Simulation summary

[DFT-r2SCAN] 3C-SiC (F-43m), (110) surface, 6.2 Å film, hydrogen-capped: calculated band gap = 2.89 eV [measured: bulk SiC (β (cubic, diamond-type), F-43m): band gap = 2.2 eV]
[DFT-PBEsol] GaAl3Sb3As (Amm2): calculated band gap = 0.00 eV
[DFT-HSE06] AlIn3P2As2 (P1): calculated band gap = 1.47 eV
[HSEsol] Sn3GeO8 (C2/m): calculated band gap = 2.65 eV
[DFT (LDA)] CuAu-ordered GaAlAs2 (P-4m2): calculated band gap = 1.10 eV
[DFT-PBE] In5P4As (Imm2), (100) surface, 6.4 Å film: calculated band gap = 0.67 eV
[PBE+D3(BJ)] α-HgI2, atomically thin sheet, 3 layers: calculated band gap = 1.28 eV [measured: bulk HgI2 (P42/nmc): band gap = 2.13 eV]
[PBE0@PBE] SnSSe (P-3m1), atomically thin sheet, 2 layers: calculated band gap = 2.24 eV [measured: SnSSe (alloy, P-3m1): band gap = 1.59 eV (nanostructure, diffuse reflectance)]
[HSE06@PBE] β-NaAlO2: calculated band gap = 5.42 eV
[PBE+D3(BJ)] RuFeCTe (Pmn2_1), atomically thin sheet, 2 layers: calculated band gap = 0.00 eV
[HSE06@PBE] HfZrO4(010) (P2_1/m), 3.6 Å film: calculated band gap = 5.45 eV
[DFT-PBE] GeSiCSn (R3m): calculated band gap = 0.00 eV
[PBE+D3(BJ)] InAlN2(11-20) (P3m1), 6.6 Å film: calculated band gap = 1.17 eV [measured: Al0.5In0.5N (alloy, wurtzite, P63mc): optical gap = 2.56 eV (film, sputtered on sapphire, degenerate n-type 10^20-10^21 cm-3, Burstein-Moss shifted)]
[HSE03] Al2InGaTe4 (I222): calculated band gap = 0.00 eV
[DFT-PBE] MnCl3 (P3_212), atomically thin sheet, 1 layer (remark: not the ground state): calculated band gap = 0.57 eV
[DFT-r2SCAN] MgCdAl3InS8 (R3m): calculated band gap = 2.30 eV
[PBE+rVV10L] Ge2BiSbTe4Se (Cm) (remark: doubtful: so small a gap may close between the k-points): calculated band gap = 0.03 eV
[HSE06+D3(BJ)-ATM] SnSiO4(100) (P-42_1m), 11.3 Å film: calculated band gap = 3.64 eV
[DFT-PBEsol] Sc3InGa4N8 (P1): calculated band gap = 2.13 eV
[DFT (LDA)] NbTaC2 (P4/mmm), (110) surface, 11.2 Å film: calculated band gap = 0.00 eV
[HSE03] InBNP (P3m1): calculated band gap = 0.42 eV
[DFT-PBE] VW2Si6(010) (Immm), 7.8 Å film: calculated band gap = 0.00 eV
[DFT-HSE06] Al2NP (R3m): calculated band gap = 0.21 eV
[HSE06@PBE] tetragonal γ-LiAlO2(001), 6.3 Å film: calculated band gap = 5.46 eV
[r2SCANh] Al8P6SbAs (R3m): calculated band gap = 0.50 eV
[PBE0@PBE] scheelite-type BaWO4: calculated band gap = 7.14 eV
[DFT (LDA)] CsNaAu2(110) (P4/mmm), 11.1 Å film: calculated band gap = 0.00 eV
[HSE06@PBE] In2SeS(100) (Pmn2_1), 4.0 Å film: calculated band gap = 1.90 eV
[HSE06@PBE] BaAg2S2 (P-3m1): calculated band gap = 1.90 eV
[rVV10] HfSi2 (Fddd): calculated band gap = 0.00 eV [measured: HfSi2 (Cmcm): band gap = 0 eV (metallic, no gap)]
[DFT-PBEsol] In3AlP4(010) (Cm), 10.3 Å film: calculated band gap = 1.09 eV [measured: In3AlP4 (alloy, P63mc): band gap = 2.05 eV (nanostructure, 300 K, cathodoluminescence)]
[optB88-vdW] alpha-MoO3: calculated band gap = 1.84 eV [measured: band gap = 3.2 eV (orthorhombic alpha-MoO3)]